Computed values

crystal & space group & case & method & remark & result & experiment \\
\hline
AgTe & Pnma & on the r2SCAN+rVV10 structure & B3LYP & - & calculated band gap 1.19 eV & band gap 0.73 eV (orthorhombic) \\
LiInS2 & Pna21 & on the r2SCAN structure & evGW0 & - & calculated least direct gap 4.10 eV & band gap 3.6 eV \\
pyrite-type RuSe2 & - & r2SCAN-optimized structure & an optimally tuned hybrid with spin-orbit coupling & - & calculated least direct gap 0.94 eV & - \\
Sr2CuO2Br2 & #139 & - & PBE+D3 & - & net magnetic moment 0.00 μB/atom & - \\
calcite-type FeBO3 & - & - & r2SCAN & - & calculated band gap 1.78 eV & - \\
calcite CaCO3 & #167 & - & revPBE+D3 & - & bulk modulus 75 GPa & bulk modulus 71 GPa (calcite) \\
CrCl3 & #12 & - & B3LYP & it relaxed far from the starting structure & spin moment of Cr 2.77 μB & CrCl3 (vacancy-ordered CdCl2 type): ordered moment 3 μB (for Cr) \\
NaLuS2 & #166 & - & PBEsol & - & volume 21.1 Å³/atom & volume 21.49 Å³/atom (293 K, diffraction) \\
UN & Fm-3m & - & r2SCAN0 & - & volume 15.3 Å³/atom & volume 14.56 Å³/atom (diffraction) \\
K3NaSn3Se8 & #125 & - & vdW-DF3-opt2 & - & calculated least direct gap 1.28 eV & - \\
Sr2Co2O5 & Ima2 & - & r2SCAN & - & cohesive energy 5.13 eV per atom & - \\
B2 TiNi & - & - & r2SCAN+D3 & - & lattice constant a 2.970 Å & a = 3.01 Å (B2, approximate value, 50 at.% Ni) \\
Heusler Ru2HfSn & #225 & r2SCAN-optimized structure & RPA & - & cohesive energy 6.42 eV per atom & - \\
RuO2 & #136 & - & BLYP & - & lattice constant a 4.580 Å; lattice constant c 3.151 Å & a = 4.51, c = 3.11 Å (tetragonal) \\
NaCl-type HoN & - & - & PBE0 & - & formation energy -1.87 eV/atom & formation enthalpy -356 kJ/mol (rock salt) \\
KInSe2 & #15 & geometry optimized at the r²SCAN+rVV10 level & HISS & - & calculated band gap 2.93 eV & KInSe2 (C2/c): optical gap 2.71 eV (at an unstated temperature, from a Tauc plot of absorption, on a film) \\